Simulation summary

Formula, Symmetry, System, Method, Calculated band gap Eg [eV], lab value
trigonal ZnCdSeTe, P3m1, "ε_[11-20] = +1.6%, uniaxial", HSE06@PBE, 1.5, -
tetragonal PbSr2GeO6, P4/mmm, -, DFT-PBEsol, 0.0, -
CuAu-I AlGaAs2, -, -, DFT-PBE, 0.9, -
orthorhombic AlInAsP, Pmm2, -, LAK, 1.8, -
trigonal HfSnS4 (hafnium tin sulfide), P-3m1, "ε_[11-20] = +1.6%, uniaxial", HSE06@PBE, 1.9, -
orthorhombic Al2TaNbO8 (aluminum tantalum niobium oxide), Pnc2, -, HSE06@PBE, 4.9, -
RhHgPb4, I422, "+1.5% uniaxial strain along [100], other dimensions held", DFT-PBE, 0.0, -
monoclinic ZrO2, P21/c, +1.6% biaxial strain in the (010) plane, PBE0@PBE, 6.4, unstrained ZrO2 (P21/c): band gap = 5.5 eV
orthorhombic Nb3CrN4 (niobium chromium nitride), Imm2, -, optB86b-vdW, 0.0, -
monoclinic LaLuY2O6 (lanthanum lutetium yttrium oxide), Pm, -, hybrid DFT (HSE06), 5.4, -
orthorhombic LiInBr4 (lithium indium bromide), Cmmm, -, PBE0, 3.4, -
orthorhombic Ti-Ta-Nb-Al compound TiTaNbAl9, Fmm2, strained +1.5% in shear between [001] and [010], DFT-PBE, 0.0, -
SrPbRu2O6, Pmn21, -, hybrid DFT (HSE06), 0.0, -
trigonal Cd2SeTe, P3m1, "+3% biaxial strain parallel to (0001), zero out-of-plane strain", DFT-PBE, 0.1, -
Ta3NbO10, Pm, -, DFT (r2SCAN), 3.4, -
monoclinic Al6N5P, Cm, (001) plane strained biaxially by -1%, HSE06@PBE, 1.4, -